Relaxed structures from a DFT study of Re on Ga's site in GaP (F-43m)

They can include metastable forms and reference structures, such as a clean host or a free molecule. Learned potentials proposed many of the starting structures, and made any amorphous part.

A periodic cell (Ga63P64Re, charge -1, atomic moments summing to 0.6 μB), relaxed in r2SCAN:
128
Lattice="-10.904 0 10.904 0 10.904 10.904 -10.904 10.904 0" pbc="T T T"
Ga -10.888 13.605 2.717
P -4.088 4.088 4.088
P -6.816 6.815 4.089
P -9.536 9.541 4.091
P -12.271 12.27 4.091
Ga -10.903 10.905 5.444
Ga -5.453 5.452 5.452
Ga -8.182 8.181 5.453
Ga -13.627 13.629 5.451
P -6.816 4.088 6.816
P -9.542 6.812 6.817
P -4.089 6.815 6.816
P -12.266 9.541 6.814
P -6.813 9.542 6.814
P -14.993 12.267 6.815
P -9.542 12.268 6.814
P -12.266 14.996 6.816
Ga -8.185 5.444 8.185
Ga -10.906 8.177 8.178
Ga -5.451 8.181 8.183
Ga -13.631 10.902 8.177
Ga -8.177 10.907 8.176
Ga -16.358 13.629 8.182
Ga -10.901 13.633 8.178
Ga -13.624 16.364 8.184
P -9.541 4.074 9.543
P -12.265 6.811 9.543
P -6.816 6.812 9.542
P -14.994 9.541 9.542
P -9.541 9.541 9.541
P -4.089 9.542 9.538
P -17.719 12.269 9.538
P -12.268 12.268 9.54
P -6.814 12.268 9.542
P -14.992 14.996 9.542
P -9.542 14.998 9.542
P -12.267 17.729 9.54
Re -10.926 0.083 10.884
Ga -10.904 5.439 10.904
Ga -13.63 8.177 10.902
Ga -8.178 8.177 10.905
Ga -16.365 10.905 10.905
Ga -10.904 10.905 10.904
Ga -5.445 10.906 10.903
Ga -19.093 13.604 10.921
Ga -13.63 13.633 10.907
Ga -8.178 13.633 10.902
Ga -2.727 13.618 10.893
Ga -16.354 16.359 10.911
Ga -10.903 16.372 10.905
Ga -13.604 19.115 10.919
P -12.184 20.514 12.202
P -12.265 4.075 12.267
P -14.992 6.812 12.266
P -9.543 6.812 12.265
P -17.719 9.541 12.272
P -12.267 9.541 12.267
P -6.814 9.541 12.266
P -20.449 12.189 12.267
P -14.995 12.268 12.266
P -9.541 12.268 12.268
P -4.089 12.268 12.27
P -17.721 14.989 12.266
P -12.266 14.998 12.266
P -6.815 14.996 12.266
P -14.986 17.728 12.265
P -9.54 17.729 12.269
Ga -13.624 5.444 13.624
Ga -16.356 8.181 13.626
Ga -10.902 8.177 13.63
Ga -19.066 10.909 13.647
Ga -13.632 10.907 13.631
Ga -8.177 10.903 13.631
Ga -16.357 13.631 13.635
Ga -10.906 13.633 13.63
Ga -5.451 13.628 13.626
Ga -19.082 16.354 13.63
Ga -13.63 16.363 13.631
Ga -8.185 16.362 13.624
Ga -16.354 19.081 13.63
Ga -10.916 19.109 13.613
Ga -13.606 21.795 13.609
P -12.266 6.812 14.992
P -14.994 9.542 14.995
P -9.542 9.541 14.994
P -17.706 12.272 15.006
P -12.267 12.268 14.994
P -6.814 12.266 14.994
P -20.445 14.99 14.991
P -14.991 14.998 14.991
P -9.543 14.996 14.994
P -17.719 17.719 14.993
P -12.267 17.726 14.989
P -14.988 20.449 14.988
Ga -13.626 8.181 16.357
Ga -16.357 10.914 16.355
Ga -10.905 10.906 16.363
Ga -19.077 13.631 16.355
Ga -13.634 13.632 16.357
Ga -8.182 13.628 16.357
Ga -21.801 16.359 16.358
Ga -16.356 16.357 16.356
Ga -10.912 16.361 16.353
Ga -19.081 19.081 16.358
Ga -13.631 19.08 16.353
Ga -16.356 21.804 16.356
P -12.27 9.541 17.718
P -15.008 12.273 17.704
P -9.538 12.268 17.719
P -17.722 14.998 17.721
P -12.268 14.996 17.716
P -20.447 17.727 17.725
P -14.994 17.72 17.719
P -17.724 20.449 17.724
Ga -13.652 10.906 19.059
Ga -16.355 13.632 19.078
Ga -10.915 13.619 19.079
Ga -19.081 16.363 19.082
Ga -13.631 16.355 19.081
Ga -21.793 19.114 19.107
Ga -16.359 19.081 19.082
Ga -19.105 21.794 19.106
P -12.294 12.235 20.415
P -14.995 14.995 20.445
P -17.723 17.726 20.446
P -20.513 20.515 20.526
Ga -16.359 16.36 21.8
Ga -19.102 19.11 21.795

A periodic cell (Ga63P64Re, charge +1, atomic moments summing to 0.8 μB), relaxed in r2SCAN:
128
Lattice="-10.904 0 10.904 0 10.904 10.904 -10.904 10.904 0" pbc="T T T"
Ga -2.734 2.735 0.016
Ga -5.453 5.454 0.013
Ga -8.165 8.166 0.018
Ga -2.74 0.026 2.738
Ga -5.456 2.731 2.732
Ga -0.029 2.74 2.738
Ga -8.174 5.451 2.73
Ga -2.729 5.456 2.731
Ga -10.875 8.167 2.737
Ga -5.45 8.175 2.729
Ga -8.169 10.883 2.736
P -4.088 4.089 4.089
P -6.814 6.815 4.09
P -9.542 9.544 4.098
P -12.264 12.264 4.097
Ga -8.176 2.731 5.449
Ga -10.892 5.454 5.449
Ga -2.731 8.175 5.447
Ga -5.452 0.012 5.452
Ga -2.728 2.731 5.455
Ga -5.452 5.452 5.452
Ga -0.013 5.453 5.454
Ga -13.629 8.18 5.455
Ga -8.174 8.174 5.455
Ga -10.904 10.905 5.465
Ga -5.453 10.892 5.451
Ga -8.178 13.628 5.453
P -6.817 4.089 6.814
P -9.543 6.819 6.818
P -4.089 6.815 6.814
P -12.269 9.539 6.816
P -6.819 9.54 6.818
P -14.99 12.266 6.817
P -9.537 12.269 6.816
P -12.267 14.989 6.819
Ga -8.165 0.026 8.166
Ga -10.876 2.739 8.165
Ga -5.449 2.732 8.171
Ga -13.631 5.455 8.182
Ga -8.176 5.457 8.172
Ga -2.73 5.45 8.172
Ga -16.349 8.177 8.181
Ga -10.905 8.181 8.181
Ga -5.455 8.175 8.173
Ga -0.031 8.166 8.165
Ga -13.628 10.905 8.18
Ga -8.18 10.904 8.181
Ga -2.736 10.883 8.167
Ga -10.903 13.627 8.18
Ga -5.453 13.63 8.18
Ga -8.176 16.351 8.182
P -9.542 4.097 9.543
P -12.27 6.816 9.54
P -6.819 6.818 9.54
P -14.991 9.54 9.541
P -9.542 9.541 9.541
P -4.097 9.542 9.541
P -17.711 12.268 9.543
P -12.266 12.266 9.541
P -6.817 12.27 9.538
P -14.99 14.99 9.54
P -9.538 14.99 9.539
P -12.266 17.708 9.544
Ga -8.171 2.736 10.887
Ga -10.905 5.465 10.903
Ga -5.452 5.454 10.89
Ga -13.628 8.181 10.905
Ga -8.181 8.182 10.903
Ga -2.74 8.166 10.884
Ga -16.344 10.906 10.905
Ga -10.904 10.905 10.904
Ga -5.463 10.906 10.902
Ga -13.628 13.627 10.902
Ga -8.18 13.627 10.905
Ga -10.904 16.342 10.904
Re -10.902 21.791 10.905
P -20.484 12.227 12.219
P -12.245 20.479 12.226
P -12.267 4.097 12.264
P -14.989 6.818 12.268
P -9.539 6.816 12.267
P -17.711 9.543 12.266
P -12.266 9.541 12.267
P -6.817 9.54 12.267
P -14.991 12.27 12.27
P -9.541 12.266 12.267
P -4.098 12.268 12.264
P -17.718 14.994 12.266
P -12.27 14.989 12.269
P -6.818 14.989 12.268
P -14.996 17.718 12.268
P -9.542 17.709 12.264
Ga -8.178 5.456 13.626
Ga -10.903 8.181 13.627
Ga -5.46 8.178 13.626
Ga -13.628 10.904 13.627
Ga -8.18 10.905 13.627
Ga -16.354 13.63 13.627
Ga -10.905 13.627 13.627
Ga -13.632 16.351 13.626
P -12.266 6.819 14.99
P -14.99 9.54 14.989
P -9.54 9.54 14.991
P -17.722 12.27 14.987
P -12.271 12.269 14.992
P -6.819 12.266 14.991
P -20.441 14.99 14.989
P -14.994 14.992 14.994
P -9.541 14.989 14.988
P -17.72 17.717 14.995
P -12.273 17.723 14.985
P -14.994 20.441 14.99
Ga -10.905 10.905 16.342
Ga -8.179 8.181 16.352
Ga -13.631 13.628 16.355
Ga -16.356 16.356 16.356
P -12.267 9.544 17.709
P -14.991 12.27 17.723
P -9.544 12.265 17.71
P -17.717 14.992 17.717
P -12.271 14.989 17.723
P -20.439 17.722 17.726
P -14.992 17.717 17.717
P -17.718 20.441 17.722
P -14.994 14.993 20.445
P -17.717 17.719 20.443
P -12.227 12.224 20.496
P -20.469 20.477 20.484

A periodic cell (Ga26P27Re, charge +2, net moment 2 μB), relaxed in HSE06 with forces of up to 0.17 eV/Å left:
54
Lattice="-8.178 0 8.178 0 8.178 8.178 -8.178 8.178 0" pbc="T T T"
Ga -5.421 5.427 0.046
Ga -2.742 2.749 0.058
Ga -5.451 2.739 2.729
Ga -0.054 2.75 2.741
Ga -2.734 5.459 2.735
Ga -5.431 8.151 2.746
Ga -2.753 0.065 2.753
Ga -8.138 5.429 2.757
P -4.088 4.09 4.089
P -6.815 6.822 4.095
P -9.532 9.539 4.108
Ga -5.425 0.066 5.424
Ga -8.125 2.748 5.439
Ga -2.727 2.737 5.45
Ga -0.045 5.429 5.422
Ga -5.444 5.458 5.442
Ga -2.745 8.148 5.434
Ga -10.893 5.464 5.462
Ga -8.174 8.177 5.468
Ga -5.464 10.899 5.464
P -6.816 4.112 6.816
P -9.539 6.818 6.816
P -4.099 6.823 6.816
P -12.246 9.538 6.822
P -6.817 9.542 6.817
P -9.533 12.257 6.821
Ga -5.435 2.75 8.118
Ga -2.756 5.428 8.128
Ga -8.178 5.473 8.178
Ga -10.887 8.177 8.183
Ga -5.469 8.178 8.175
Ga -8.176 10.893 8.179
Re -8.17 16.287 8.185
P -9.539 4.112 9.541
P -12.259 6.822 9.541
P -6.815 6.818 9.541
P -15.056 9.496 9.471
P -9.538 9.543 9.539
P -4.108 9.539 9.536
P -12.275 12.259 9.547
P -6.821 12.26 9.538
P -9.536 15.018 9.527
Ga -5.461 5.463 10.894
Ga -8.181 8.178 10.887
Ga -10.893 10.899 10.892
P -6.822 9.54 12.249
P -9.539 6.823 12.26
P -12.265 9.567 12.269
P -14.985 12.259 12.26
P -9.55 12.257 12.277
P -12.266 14.991 12.268
P -12.256 12.258 14.984
P -15 15.017 15.003
P -9.468 9.483 15.073

A periodic cell (Ga26P27Re, charge +1, net moment 1 μB), relaxed in HSE06 with forces of up to 0.13 eV/Å left:
54
Lattice="-8.178 0 8.178 0 8.178 8.178 -8.178 8.178 0" pbc="T T T"
Ga -2.716 2.724 0.032
Ga -5.428 5.435 0.02
Ga -2.737 0.042 2.737
Ga -5.453 2.733 2.73
Ga -0.036 2.739 2.735
Ga -8.151 5.441 2.738
Ga -2.731 5.459 2.732
Ga -5.442 8.168 2.737
P -4.088 4.091 4.09
P -6.816 6.821 4.089
P -9.533 9.537 4.102
Ga -5.442 0.042 5.443
Ga -8.144 2.738 5.444
Ga -2.725 2.732 5.448
Ga -0.03 5.443 5.442
Ga -5.448 5.459 5.445
Ga -2.733 8.167 5.442
Ga -10.899 5.458 5.458
Ga -8.174 8.177 5.463
Ga -5.457 10.905 5.464
P -6.814 4.105 6.812
P -9.541 6.817 6.816
P -4.092 6.819 6.812
P -12.255 9.543 6.818
P -6.814 9.541 6.819
P -9.541 12.261 6.82
Ga -5.46 2.727 8.148
Ga -2.744 5.442 8.156
Ga -8.177 5.464 8.178
Ga -10.899 8.178 8.18
Ga -5.457 8.178 8.177
Ga -8.177 10.901 8.178
Re -8.173 16.31 8.179
P -9.541 4.106 9.544
P -12.264 6.819 9.544
P -6.813 6.817 9.541
P -15.051 9.503 9.49
P -9.54 9.541 9.537
P -4.101 9.543 9.541
P -12.28 12.257 9.536
P -6.813 12.264 9.537
P -9.528 15.021 9.507
Ga -5.457 5.458 10.898
Ga -8.18 8.178 10.893
Ga -10.899 10.905 10.89
P -9.539 6.822 12.265
P -6.82 9.539 12.256
P -12.265 9.566 12.268
P -14.991 12.263 12.267
P -9.546 12.261 12.27
P -12.267 14.999 12.268
P -9.481 9.499 15.049
P -12.248 12.252 14.995
P -15.003 15.015 15.032

A periodic cell (Ga26P27Re), relaxed in HSE06:
54
Lattice="-8.178 0 8.178 0 8.178 8.178 -8.178 8.178 0" pbc="T T T"
Ga -0.017 2.715 2.713
Ga -2.735 5.447 2.719
Ga -5.46 8.173 2.719
P -4.098 4.082 4.081
P -6.822 6.809 4.082
P -9.55 9.533 4.082
Ga -2.736 2.719 5.442
Ga -5.461 5.447 5.443
Ga -0.018 5.444 5.444
Ga -8.188 8.172 5.443
Ga -2.737 8.174 5.443
Ga -5.465 10.899 5.447
P -6.824 4.085 6.806
P -9.549 6.807 6.807
P -4.099 6.81 6.804
P -12.273 9.533 6.807
P -6.824 9.532 6.808
P -9.551 12.254 6.806
Ga -5.466 2.715 8.16
Ga -8.187 5.446 8.17
Ga -2.735 5.444 8.159
Ga -10.913 8.172 8.169
Ga -5.46 8.172 8.17
Ga -8.187 10.897 8.17
Ga -2.731 10.893 8.178
Ga -5.46 13.621 8.18
Re -8.184 16.325 8.173
P -9.55 4.085 9.534
P -12.274 6.81 9.536
P -6.824 6.809 9.533
P -15.041 9.492 9.493
P -9.549 9.532 9.533
P -4.1 9.534 9.534
P -12.278 12.256 9.531
P -6.823 12.254 9.535
P -9.511 15.013 9.494
Ga -5.463 5.448 10.894
Ga -8.187 8.172 10.898
Ga -2.729 8.177 10.89
Ga -10.91 10.899 10.892
Ga -5.46 10.897 10.898
Ga -8.179 13.621 10.897
P -9.553 6.81 12.26
P -12.277 9.55 12.258
P -6.824 9.534 12.259
P -15.003 12.257 12.257
P -9.55 12.258 12.261
P -12.276 14.993 12.259
Ga -5.467 8.177 13.628
Ga -8.181 10.893 13.627
Ga -10.913 13.626 13.622
P -9.51 9.491 15.025
P -12.274 12.257 14.986
P -15.04 15.013 15.025

A periodic cell (Ga26P27Re, charge -1, net moment 1 μB), relaxed in HSE06 with forces of up to 0.18 eV/Å left:
54
Lattice="-8.178 0 8.178 0 8.178 8.178 -8.178 8.178 0" pbc="T T T"
Ga -5.439 8.172 2.742
Ga -8.161 10.871 2.718
P -4.091 4.081 4.087
P -6.817 6.802 4.087
P -9.551 9.532 4.084
Ga -8.181 8.173 5.443
Ga -2.749 8.167 5.427
Ga -5.465 5.439 5.458
Ga -10.903 10.899 5.455
P -6.821 4.061 6.816
P -9.545 6.806 6.811
P -4.092 6.801 6.812
P -12.274 9.531 6.807
P -6.818 9.539 6.813
P -9.546 12.276 6.811
Re -8.199 0.104 8.159
Ga -8.184 5.433 8.174
Ga -10.914 8.173 8.177
Ga -5.45 8.173 8.174
Ga -13.643 10.869 8.196
Ga -8.181 10.917 8.175
Ga -2.732 10.884 8.154
Ga -10.878 13.658 8.197
P -9.438 15.058 9.449
P -9.541 4.06 9.537
P -12.272 6.804 9.54
P -6.819 6.804 9.538
P -14.992 9.453 9.549
P -9.544 9.54 9.537
P -4.089 9.534 9.541
P -12.272 12.267 9.527
P -6.816 12.275 9.541
Ga -10.9 5.439 10.891
Ga -8.183 8.173 10.905
Ga -10.912 10.91 10.903
Ga -5.46 10.898 10.896
Ga -13.626 13.626 10.908
Ga -8.201 13.652 10.88
Ga -10.871 16.327 10.865
P -9.544 6.8 12.263
P -12.271 9.549 12.265
P -6.815 9.533 12.267
P -15.005 12.268 12.262
P -9.544 12.271 12.261
P -12.272 15.019 12.264
Ga -13.631 10.91 13.623
Ga -8.202 10.886 13.622
Ga -10.917 13.627 13.619
Ga -16.338 13.656 13.654
Ga -13.672 16.327 13.663
P -9.575 9.495 14.953
P -12.274 12.271 14.994
P -15.09 15.058 15.094
Ga -13.659 13.654 16.335

A periodic cell (Ga26P27Re, charge +4), relaxed in HSE06 with forces of up to 0.14 eV/Å left:
54
Lattice="-8.178 0 8.178 0 8.178 8.178 -8.178 8.178 0" pbc="T T T"
Ga -2.819 2.831 0.108
Ga -5.409 5.418 0.078
Ga -5.443 2.748 2.732
Ga -2.74 5.442 2.742
Ga -2.78 0.081 2.784
Ga -0.092 2.806 2.802
Ga -8.104 5.418 2.766
Ga -5.389 8.093 2.789
P -4.085 4.078 4.093
P -6.816 6.813 4.115
P -9.523 9.518 4.114
Ga -5.392 0.082 5.395
Ga -2.73 2.739 5.448
Ga -8.072 2.831 5.356
Ga -5.438 5.441 5.435
Ga -0.075 5.41 5.406
Ga -2.814 8.08 5.365
Ga -10.89 5.48 5.467
Ga -8.166 8.17 5.485
Ga -5.478 10.899 5.473
P -6.826 4.117 6.831
P -9.539 6.821 6.817
P -4.116 6.814 6.822
P -12.242 9.518 6.832
P -6.817 9.543 6.817
P -9.528 12.242 6.828
Ga -5.377 2.806 8.083
Ga -2.773 5.409 8.101
Ga -8.178 5.492 8.178
Ga -10.871 8.171 8.19
Ga -5.487 8.174 8.168
Ga -8.176 10.875 8.18
Re -8.16 16.283 8.196
P -15.086 9.473 9.44
P -9.524 4.117 9.531
P -12.239 6.814 9.541
P -6.816 6.821 9.54
P -9.539 9.543 9.539
P -4.112 9.518 9.528
P -6.822 12.243 9.534
P -9.53 15.029 9.516
P -12.267 12.273 9.563
Ga -5.467 5.474 10.888
Ga -8.188 8.174 10.869
Ga -10.885 10.898 10.877
P -9.533 6.816 12.242
P -6.827 9.518 12.243
P -12.27 9.596 12.265
P -14.97 12.274 12.269
P -9.573 12.277 12.26
P -12.267 14.979 12.266
P -12.273 12.277 14.963
P -15.012 15.032 15.01
P -9.41 9.435 15.136

A periodic cell (Ga26P27Re, charge -4), relaxed in HSE06:
54
Lattice="-8.178 0 8.178 0 8.178 8.178 -8.178 8.178 0" pbc="T T T"
Ga -5.458 8.185 2.726
P -4.086 4.083 4.091
P -6.819 6.776 4.072
P -9.532 9.543 4.071
Ga -8.167 8.167 5.426
Ga -5.467 5.444 5.48
Ga -10.899 10.88 5.463
P -6.814 4.046 6.828
P -9.542 6.806 6.816
P -4.058 6.781 6.821
P -12.293 9.54 6.827
P -6.802 9.539 6.803
P -9.545 12.273 6.81
Re -8.196 0.251 8.163
Ga -8.175 5.424 8.181
Ga -10.932 8.167 8.189
Ga -5.421 8.171 8.166
Ga -8.177 10.916 8.179
Ga -13.659 10.87 8.268
Ga -10.81 13.669 8.253
P -9.347 15.112 9.368
P -9.529 4.046 9.54
P -12.29 6.779 9.536
P -6.81 6.816 9.543
P -4.061 9.54 9.535
P -12.263 12.293 9.542
P -6.809 12.276 9.547
P -14.971 9.466 9.579
P -9.553 9.538 9.554
Ga -8.249 13.664 10.826
Ga -10.813 16.288 10.823
Ga -10.88 5.444 10.883
Ga -8.188 8.17 10.932
Ga -16.273 10.873 10.881
Ga -10.935 10.916 10.928
Ga -5.456 10.881 10.895
Ga -13.61 13.62 10.921
P -9.535 6.776 12.291
P -12.274 9.538 12.261
P -6.819 9.542 12.288
P -14.984 12.292 12.268
P -9.549 12.281 12.26
P -12.265 15.048 12.269
Ga -10.908 8.183 13.617
Ga -13.604 10.917 13.6
Ga -10.924 13.611 13.612
Ga -8.244 10.882 13.657
Ga -16.283 13.664 13.715
Ga -13.717 16.287 13.716
P -9.591 9.499 14.93
P -12.276 12.283 14.992
P -15.18 15.113 15.175
Ga -10.87 10.879 16.284
Ga -13.717 13.67 16.283

A periodic cell (Ga26P27Re, charge -3, net moment 1 μB), relaxed in HSE06:
54
Lattice="-8.178 0 8.178 0 8.178 8.178 -8.178 8.178 0" pbc="T T T"
P -4.088 4.068 4.082
P -6.814 6.779 4.068
P -9.538 9.525 4.065
Ga -8.172 8.158 5.423
Ga -2.738 8.153 5.421
Ga -5.464 5.43 5.464
Ga -10.901 10.872 5.45
P -6.816 4.039 6.815
P -9.545 6.795 6.805
P -4.07 6.777 6.813
P -12.29 9.525 6.811
P -6.809 9.527 6.801
P -9.547 12.259 6.8
Re -8.233 0.208 8.117
Ga -8.178 5.417 8.168
Ga -10.929 8.158 8.175
Ga -5.431 8.16 8.162
Ga -13.657 10.85 8.243
Ga -8.177 10.909 8.17
Ga -10.83 13.66 8.231
P -9.362 15.087 9.378
P -9.531 4.041 9.53
P -12.285 6.781 9.533
P -6.812 6.798 9.534
P -14.997 9.427 9.543
P -9.548 9.527 9.537
P -4.067 9.522 9.529
P -12.265 12.268 9.526
P -6.807 12.26 9.542
Ga -8.233 13.658 10.835
Ga -10.825 16.277 10.824
Ga -10.889 5.429 10.878
Ga -13.636 8.184 10.896
Ga -8.185 8.161 10.913
Ga -16.288 10.853 10.876
Ga -10.926 10.901 10.913
Ga -5.453 10.87 10.889
Ga -13.612 13.609 10.91
P -9.549 12.273 12.245
P -9.534 6.773 12.269
P -12.272 9.522 12.253
P -6.816 9.524 12.274
P -14.992 12.268 12.258
P -12.269 15.027 12.258
Ga -13.611 10.901 13.6
Ga -8.226 10.881 13.62
Ga -10.925 13.609 13.603
Ga -16.296 13.655 13.686
Ga -13.708 16.277 13.698
P -9.623 9.519 14.891
P -12.282 12.275 14.983
P -15.163 15.085 15.153
Ga -10.898 10.88 16.295
Ga -13.7 13.663 16.291

A periodic cell (Ga26P27Re, charge -2, net moment 2 μB), relaxed in HSE06 with forces of up to 0.10 eV/Å left:
54
Lattice="-8.178 0 8.178 0 8.178 8.178 -8.178 8.178 0" pbc="T T T"
P -4.097 4.075 4.082
P -6.83 6.796 4.064
P -9.548 9.532 4.058
Ga -5.463 5.457 5.449
Ga -8.187 8.17 5.425
Ga -10.916 10.873 5.444
Ga -8.157 13.629 5.482
P -6.82 4.078 6.806
P -9.555 6.808 6.803
P -4.074 6.798 6.812
P -12.303 9.531 6.81
P -6.816 9.53 6.8
P -9.558 12.248 6.8
Ga -5.503 13.632 8.136
Re -8.189 0.07 8.168
Ga -8.187 5.441 8.171
Ga -10.934 8.17 8.17
Ga -5.44 8.17 8.168
Ga -13.662 10.887 8.211
Ga -8.188 10.898 8.169
Ga -10.869 13.633 8.203
P -9.427 15.011 9.423
P -9.551 4.078 9.537
P -12.298 6.799 9.527
P -6.817 6.808 9.539
P -15.014 9.502 9.531
P -9.558 9.53 9.541
P -4.071 9.531 9.53
P -6.818 12.247 9.538
P -12.278 12.267 9.529
Ga -10.848 16.294 10.834
Ga -10.912 5.457 10.89
Ga -13.658 8.194 10.883
Ga -8.189 8.17 10.915
Ga -16.327 10.89 10.878
Ga -10.93 10.905 10.911
Ga -5.459 10.874 10.895
Ga -13.622 13.622 10.911
Ga -8.218 13.628 10.859
P -9.545 6.796 12.278
P -12.276 9.526 12.258
P -6.825 9.531 12.283
P -15.002 12.268 12.257
P -9.554 12.267 12.26
P -12.275 15.033 12.26
Ga -10.895 8.197 13.635
Ga -13.624 10.905 13.606
Ga -8.224 10.894 13.639
Ga -10.93 13.622 13.607
Ga -13.703 16.293 13.685
P -9.541 9.512 14.985
P -12.276 12.266 14.985
P -15.121 15.011 15.098
Ga -10.891 10.891 16.308

A periodic cell (Ga26P27Re, charge -2), relaxed in HSE06:
54
Lattice="-8.178 0 8.178 0 8.178 8.178 -8.178 8.178 0" pbc="T T T"
Ga -2.72 5.419 2.709
Ga -5.437 8.174 2.747
Ga -8.132 10.843 2.711
P -4.094 4.061 4.085
P -6.811 6.792 4.089
P -9.549 9.528 4.082
Ga -2.772 8.14 5.401
Ga -8.182 8.164 5.439
Ga -5.466 5.419 5.463
Ga -10.901 10.889 5.459
P -6.821 4.033 6.815
P -9.545 6.792 6.814
P -4.095 6.787 6.813
P -12.279 9.528 6.809
P -6.824 9.537 6.811
P -9.55 12.279 6.806
Re -8.247 0.193 8.114
Ga -2.749 10.878 8.134
Ga -8.186 5.406 8.171
Ga -10.922 8.165 8.176
Ga -5.454 8.166 8.167
Ga -13.652 10.841 8.228
Ga -8.184 10.925 8.173
Ga -10.854 13.677 8.22
P -9.388 15.101 9.412
P -9.543 4.033 9.536
P -12.274 6.793 9.545
P -6.825 6.79 9.53
P -14.996 9.388 9.548
P -9.547 9.538 9.532
P -4.09 9.523 9.536
P -12.271 12.266 9.525
P -6.815 12.276 9.545
Ga -10.854 16.303 10.849
Ga -8.189 8.165 10.899
Ga -10.919 10.906 10.906
Ga -5.465 10.883 10.889
Ga -13.625 13.615 10.908
Ga -8.219 13.672 10.86
P -9.552 12.279 12.25
P -9.543 6.785 12.257
P -12.275 9.542 12.26
P -6.82 9.523 12.262
P -15.005 12.266 12.263
P -12.276 15.018 12.259
Ga -13.627 10.906 13.617
Ga -8.218 10.88 13.602
Ga -10.925 13.62 13.612
Ga -16.315 13.675 13.675
Ga -13.69 16.303 13.679
P -9.646 9.503 14.877
P -12.286 12.28 14.988
P -15.132 15.102 15.141
Ga -13.683 13.675 16.316

A periodic cell (Ga26P27Re, charge +2, net moment 2 μB), relaxed in DD-RSH-CAM:
54
Lattice="-8.178 0 8.178 0 8.178 8.178 -8.178 8.178 0" pbc="T T T"
Ga -5.417 5.426 0.05
Ga -2.744 2.752 0.058
Ga -5.451 2.741 2.73
Ga -0.053 2.753 2.744
Ga -2.734 5.455 2.736
Ga -5.43 8.149 2.747
Ga -2.758 0.064 2.756
Ga -8.133 5.426 2.76
P -4.088 4.09 4.09
P -6.816 6.825 4.1
P -9.533 9.539 4.106
Ga -5.42 0.064 5.421
Ga -2.726 2.739 5.449
Ga -8.126 2.751 5.436
Ga -0.048 5.427 5.418
Ga -5.445 5.455 5.441
Ga -2.746 8.147 5.433
Ga -10.891 5.463 5.466
Ga -8.175 8.178 5.469
Ga -5.463 10.897 5.464
P -6.818 4.112 6.816
P -9.538 6.82 6.818
P -4.103 6.825 6.814
P -12.246 9.54 6.821
P -6.816 9.541 6.817
P -9.532 12.257 6.822
Ga -5.432 2.754 8.119
Ga -2.761 5.427 8.125
Ga -8.178 5.473 8.178
Ga -10.887 8.178 8.181
Ga -5.469 8.179 8.176
Ga -8.177 10.89 8.179
Re -8.17 16.29 8.185
P -9.538 4.112 9.54
P -12.253 6.824 9.542
P -6.817 6.82 9.539
P -15.053 9.502 9.475
P -9.538 9.541 9.54
P -4.109 9.541 9.537
P -6.822 12.258 9.536
P -9.538 15.013 9.53
P -12.272 12.26 9.553
Ga -5.464 5.464 10.891
Ga -8.18 8.179 10.888
Ga -10.892 10.897 10.892
P -9.54 6.825 12.256
P -6.821 9.54 12.25
P -12.265 9.568 12.268
P -14.979 12.261 12.261
P -9.555 12.259 12.275
P -12.266 14.98 12.268
P -12.259 12.259 14.981
P -14.998 15.013 15.001
P -9.471 9.489 15.07

A periodic cell (Ga26P27Re, charge +1, net moment 1 μB), relaxed in DD-RSH-CAM:
54
Lattice="-8.178 0 8.178 0 8.178 8.178 -8.178 8.178 0" pbc="T T T"
Ga -2.719 2.728 0.03
Ga -5.425 5.433 0.026
Ga -2.739 0.04 2.742
Ga -5.451 2.733 2.73
Ga -0.033 2.741 2.739
Ga -8.148 5.443 2.74
Ga -2.731 5.457 2.733
Ga -5.444 8.166 2.736
P -4.088 4.09 4.09
P -6.815 6.823 4.095
P -9.535 9.54 4.102
Ga -5.44 0.04 5.438
Ga -8.147 2.74 5.441
Ga -2.726 2.733 5.449
Ga -0.031 5.444 5.439
Ga -5.447 5.456 5.445
Ga -2.733 8.167 5.443
Ga -10.896 5.458 5.46
Ga -8.176 8.179 5.463
Ga -5.456 10.902 5.464
P -6.816 4.104 6.812
P -9.539 6.818 6.818
P -4.096 6.823 6.812
P -12.258 9.543 6.817
P -6.814 9.541 6.819
P -9.539 12.261 6.819
Ga -5.456 2.732 8.148
Ga -2.749 5.439 8.151
Ga -8.178 5.462 8.178
Ga -10.898 8.179 8.177
Ga -5.457 8.18 8.179
Ga -8.177 10.898 8.178
Re -8.172 16.307 8.181
P -9.54 4.104 9.545
P -12.259 6.822 9.544
P -6.816 6.818 9.539
P -15.051 9.508 9.487
P -9.54 9.541 9.538
P -4.098 9.543 9.541
P -12.278 12.259 9.542
P -6.816 12.261 9.538
P -9.532 15.018 9.506
Ga -5.46 5.459 10.896
Ga -8.179 8.18 10.893
Ga -10.899 10.903 10.891
P -9.54 6.824 12.262
P -6.82 9.541 12.256
P -12.266 9.564 12.266
P -14.984 12.265 12.269
P -9.549 12.265 12.265
P -12.267 14.988 12.268
P -12.252 12.256 14.991
P -15 15.012 15.031
P -9.479 9.501 15.053
